{"compound": "Ti6Pb2O", "space_group": "P-3m1", "system": "In substituting for Pb, 1 in 6", "method": "LDA", "density of states within about 0.4 eV of the Fermi energy [states/eV per atom]": 1.073}
{"compound": "(11-20) rhombohedral RhPtCu2 surface", "space_group": "No. 160", "system": "thickness t = 6.6 Å", "method": "HSE12", "remark": "doubtful", "density of states within about 0.2 eV of the Fermi energy [states/eV per atom]": 0.384}
{"compound": "(110) tetragonal Ti2Pd2InBi surface", "space_group": "No. 122", "system": "thickness t = 8.8 Å", "method": "WC", "workfunction [eV]": 3.79}
{"compound": "tetragonal FeGa3", "space_group": "No. 136", "system": "Ta_Fe center, 1/8 substitution", "method": "PBEsol", "remark": "doubtful: the moment doesn't fit the electron count, so bands are partly filled on this k-mesh", "net spin magnetisation per cell [μB]": 0.667, "max. atomic spin moment m_s [μB]": 0.307}
{"compound": "rhombohedral RhTe6I3", "space_group": "No. 167", "system": "Ru_Rh center, 1/4 substitution", "method": "MACE-MPA-0 (machine-learned potential)", "remark": "doubtful: it includes the strain energy of another functional's geometry", "substitutional energy [eV]": 0.63}
{"compound": "tetragonal La4Cu2O", "space_group": "No. 139", "method": "SevenNet-0 (machine-learned potential)", "remark": "doubtful: it relaxed to a cell whose proportions differ from the given one's by over 8%; without LO-TO splitting", "ω_max(Γ) [cm⁻¹]": 223}
{"compound": "monoclinic ZnSnSi2O7", "space_group": "No. 15", "system": "neutral Sn_i center, 44-atom cell, μ_i = μ_i(pure element)", "method": "HSE06", "remark": "doubtful: it includes the strain energy of another functional's geometry", "E_f [eV]": 5.14}
{"compound": "rhombohedral BaCaPt3Cu", "space_group": "No. 160", "method": "PBEsol", "density of states within about 0.4 eV of the Fermi energy [states/eV per atom]": 0.464, "Voigt–Reuss–Hill shear modulus [GPa]": 44.88, "E_VRH [GPa]": 119.3, "energy of mixing ΔE_mix (reference states: Ca2Pt3Cu and Ba2Pt3Cu, both in space group R-3m) [meV per atom]": 36.49, "Voigt-Reuss-Hill Poisson ratio ν_VRH": 0.329, "longitudinal acoustic velocity (polycrystalline average) [km s⁻¹]": 3.817}
{"compound": "(010) orthorhombic RbNbS3 surface", "space_group": "No. 36", "system": "thickness t = 6.1 Å", "method": "r2SCAN", "valence band maximum below the vacuum level [eV]": 4.85}
{"compound": "monoclinic ordered In0.5Ga0.5N", "space_group": "No. 9", "system": "neutral In_Ga center (site 1 of 2), 32-atom cell, μ_i = μ_i(pure element)", "method": "MACE-MPA-0 (machine-learned potential)", "E_f [eV]": 1.14}
{"compound": "orthorhombic Mo2P3", "space_group": "No. 38", "method": "PBEsol+DMFT", "max. long-lived d moment (PM state) [μB]": 0.051, "largest instantaneous d-shell magnetic moment [μB]": 1.729, "mass enhancement m*/m": 1.084}
{"compound": "NiAs-type AlP", "space_group": "P63/mmc", "system": "(10-10) surface, 9.3 Å film", "method": "HSE06", "remark": "doubtful: it includes the strain energy of another functional's geometry", "surface energy γ [J m⁻²]": 1.17}
{"compound": "rhombohedral Sr12Ag3Pt", "space_group": "No. 148", "method": "MACE-MPA-0 (machine-learned potential)", "bulk modulus B_0 [GPa]": 15}
{"compound": "chalcopyrite CdSiAs2", "system": "Hf_Cd center, 1/10 substitution", "method": "PBEsol", "net spin magnetisation per cell [μB]": 1.926, "max. atomic spin moment m_s [μB]": 0.576}
{"compound": "La4AgGa", "space_group": "P4/mcc", "system": "neutral Ga-on-La antisite, 24-atom cell, from the pure elements", "method": "SevenNet-0 (machine-learned potential)", "remark": "doubtful: it relaxed to a cell whose proportions differ from the given one's by over 8%", "E_f [eV]": -0.36}
{"compound": "(001) monoclinic Pd3PtGe2 surface", "space_group": "No. 15", "system": "thickness t = 7.6 Å", "method": "mBEEF", "workfunction [eV]": 4.71}
{"compound": "monoclinic Au2Ag3Zn6", "space_group": "No. 12", "method": "PBEsol", "cell volume per atom [Å³ per atom]": 16.1}
{"compound": "rhombohedral PtCu6", "space_group": "No. 166", "system": "Ag_Pt center, 1/4 substitution", "method": "HSE06", "substitutional energy [eV]": 0.99}
{"compound": "Au3Zn", "space_group": "P-6m2", "system": "(11-20) surface, 5.8 Å film", "method": "HSE06", "remark": "doubtful: it includes the strain energy of another functional's geometry", "surface energy γ [J m⁻²]": 0.93}
{"compound": "La2YLuO6", "space_group": "P21/c", "system": "neutral Y-on-Lu antisite, 40-atom cell", "method": "DD-RSH-CAM", "theoretical largest gap near E_F [eV]": 7.752, "theoretical E_LUMO − E_HOMO [eV]": 7.752}
{"compound": "Ag2VAsO6", "space_group": "P-1", "system": "Ti substituting for As, 1 in 4", "method": "r2SCAN", "a-axis lattice constant [Å]": 6.242, "unit-cell parameter b [Å]": 6.488, "unit-cell edge length c [Å]": 7.218, "⟨d⟩ from the doped site to its 4 NNs [Å]": 1.819, "relative change in volume per atom [%]": 0.277}
{"compound": "rhombohedral ZnSiO3", "space_group": "No. 160", "method": "HSE06", "formation energy from the elements [eV/atom]": -2.07, "experiment": "ZnSiO3 (phase not stated): formation enthalpy = -294.6 kcal/mol (298 K)"}
{"compound": "CsAgCl2", "space_group": "P4/nmm", "method": "HSE06", "theoretical band gap [eV]": 3.61, "experiment": "CsAgCl2 (Cmcm): band gap = 4.17 eV (powder, UV-vis absorption)"}
{"compound": "trigonal Cd4Hg2Se3Te3", "space_group": "No. 156", "system": "Sb_Hg center (next to 1 Se and 3 Te), 1/6 substitution", "method": "r2SCAN", "remark": "doubtful", "substitutional energy [eV]": 1.70}
{"compound": "monoclinic Sn2PtS4Se2", "space_group": "No. 8", "method": "LDA", "remark": "doubtful: it includes the strain energy of another functional's geometry", "formation energy from the elements [eV/atom]": -0.50}
{"compound": "tetragonal V5S4", "space_group": "No. 87", "method": "PBEsol+DMFT", "max. long-lived d moment (PM state) [μB]": 0.234, "largest instantaneous d-shell magnetic moment [μB]": 1.855, "mass enhancement m*/m": 1.311}
{"compound": "cubic AlN", "space_group": "No. 216", "system": "Ru_Al center, 3.7% Ru-doped", "method": "HSE06", "theoretical largest gap near E_F [eV]": 1.497, "theoretical E_LUMO − E_HOMO [eV]": 0.000, "net spin magnetisation per cell [μB]": 1, "max. atomic spin moment m_s [μB]": 0.415, "experiment": "undoped AlN (zinc blende, F-43m): band gap = 5.34 eV (indirect)"}
{"compound": "(100) tetragonal Zr4NbN4 surface", "space_group": "No. 87", "system": "thickness t = 3.5 Å", "method": "HSE06", "workfunction [eV]": 2.69}
{"compound": "tetragonal GaSn2Bi", "space_group": "No. 122", "method": "r²SCAN+SOC", "cell volume per atom [Å³ per atom]": 33.9}
{"compound": "(110) tetragonal Pt3Ni2Au surface", "space_group": "No. 123", "system": "thickness t = 3.9 Å", "method": "LDA", "remark": "doubtful: it includes the strain energy of another functional's geometry", "surface energy γ [J m⁻²]": 2.61}
{"compound": "tetragonal CaMg4Pd2", "space_group": "No. 136", "system": "Cd_Mg center, 1/16 substitution", "method": "r2SCAN", "density of states within about 0.4 eV of the Fermi energy [states/eV per atom]": 0.399}
{"compound": "tetragonal Zr5Ti2N7", "space_group": "No. 139", "system": "Ta_Zr center (site 2 of 3), 20% Ta-doped", "method": "PBEsol", "density of states within about 0.4 eV of the Fermi energy [states/eV per atom]": 0.403}